Simulation summary

When Ca$_{3}$Hf$_{3}$Sb$_{2}$P$_{4}$ [P$\bar{1}$, No. 2] is calculated with PET-MAD-S 1.6 (machine-learned potential), the V/N is 23.1 Å³/atom. We ran r2SCAN on CsRbLi$_{4}$BiSb [Pmm2, No. 25] and found that its minimum optical phonon frequency ω$_{min}$ at the Γ point (imaginary modes negative) is 36.60 cm^-1. In experiments on unstrained HfS2 (1T layered, P-3m1), the band gap is 2.0 eV. When 1T-hafnium(IV) sulfide [P$\bar{3}$m1, No. 164] (uniaxial strain ∥ [1$\bar{1}$00]: +3%, transverse dimensions constant) is calculated with M11-L, the theoretical band gap E$_{g}$ is 1.41 eV. When Ru2Co3Ag [P4/mmm] is calculated with LDA, the V/N is 11.9 Å³/atom. We ran PET-OMAD-S (machine-learned potential) on NbV$_{2}$In$_{3}$ [C2/m, No. 12] and found that its incompressibility is 135 GPa. Measurements on unstrained YSi (Cmcm) find a band gap of 0 eV (metallic, no gap). When CrB-type yttrium monosilicide (-1.5% [010] uniaxial strain) is calculated with HSE06, the theoretical band gap E$_{g}$ is 0.00 eV. When CsYCdI$_{6}$ [P312, No. 149] is calculated with PBEsol, the minimum optical phonon frequency ω$_{min}$ at the Γ point (imaginary modes negative) is 22.47 cm^-1, the average high-frequency dielectric constant is 3.709, the n$_{∞}$ (orientational average) is 1.926 and the n$_{e}$ − n$_{o}$ is -0.226. We ran TM on Ti2Se [P63/mmc] and found that its average DOS within approximately ±0.2 eV of the Fermi level is 0.589 states/eV per atom. We ran HSE06 on ZnAl$_{2}$SnN$_{4}$ [I$\bar{4}$2m, No. 121] and found that its theoretical smallest valence-to-conduction band gap at the same k-point is 2.921 eV, its direction-averaged hole mass m$_{h}$ (harmonic mean) is 0.508 m0, its G$_{Hill}$ is 97.14 GPa, its E$_{VRH}$ is 247.5 GPa, its single-crystal elastic constant C11 is 253.4 GPa and its single-crystal elastic constant C12 is 145.4 GPa. We ran HSE06 on Mg$_{3}$Ni$_{2}$Cu [Cmmm, No. 65] and found that its minimum optical phonon frequency ω$_{min}$ at the Γ point (imaginary modes negative) is 46.52 cm^-1. When ordered Al$_{0.5}$Ga$_{0.5}$N [P3m1, No. 156] (superlattice with a 4 + 4 repeat) is calculated with r2SCAN, the V/N is 10.9 Å³/atom. We ran LDA (VWN) on B1 columbium carbide (+5.4% shear, axes [110] and [001]) and found that its average DOS within approximately ±0.2 eV of the Fermi level is 0.373 states/eV per atom and its Fermi-surface average of v$_{F}$ is 7.821 10⁵ m/s. When BaCuAgO$_{2}$ [C2/c, No. 15] is calculated with r2SCAN, the V/N is 17.5 Å³/atom. We ran PBEsol on Fe5Ru [C2/m] and found that its incompressibility is 218 GPa. We ran r2SCAN on ordered Sn$_{0.5}$Ge$_{0.2}$Si$_{0.3}$ [Imm2, No. 44] (-0.8% biaxial strain parallel to (100)) and found that its lattice parameter a is 4.278 Å, its length of lattice vector b is 4.242 Å, its cell parameter along the c axis is 30.22 Å, its mass density is 4.984 g/cm³, its ⟨d$_{NN}$⟩ is 2.573 Å and its shortest Si–neighbor distance in the first coordination shell is 2.451 Å. We ran PET-OMat-S (machine-learned potential) on SrAgZnGa [R3m] and found that its single-crystal elastic constant C44 is 11.13 GPa, its Poisson's ratio (Voigt–Reuss–Hill average) is 0.304, its longitudinal wave speed c$_{L}$ in a polycrystal is 3.360 km s⁻¹, its aggregate shear-wave velocity V$_{S}$ is 1.782 km s⁻¹ and its elastic-constant Debye temperature T$_{D}$ is 204.1 K.